Calculated properties

Cl3 F1 Rb2 Ta1 (Immm, #71)
functional: MACE-MPA-0 (machine-learned potential)
remark: doubtful: it relaxed to a cell whose proportions differ from the given one's by over 8%; without LO-TO splitting
highest Γ-point phonon frequency: 326 cm-1

Cu1 O1 (P4_2/mmc, #131), +4.5% isotropic strain within the (100) plane
functional: PET-MAD-S 1.6 (machine-learned potential)
remark: without LO-TO splitting
highest Γ-point phonon frequency: 470 cm-1
observed: unstrained Cu1 O1 (monoclinic tenorite, C2/c): highest zone-centre phonon = 633.5 cm⁻¹ (powder, in situ Raman)

Mg1 O3 Zr1 (R-3c, #167)
functional: r²SCAN
lowest optical phonon frequency at Γ (imaginary shown as negative): -202.8 cm-1
mean electronic dielectric constant ε_∞: 4.079
orientationally averaged refractive index in the long-wavelength limit: 2.020
n_e − n_o: 0.028

Se2 Sn1 (I-42d, #122), at the lattice parameters of GeSe2
functional: DD-r2SCANH
calculated energy gap: 2.31 eV
observed: unstrained Se2 Sn1 (P-3m1): band gap = 1.0 eV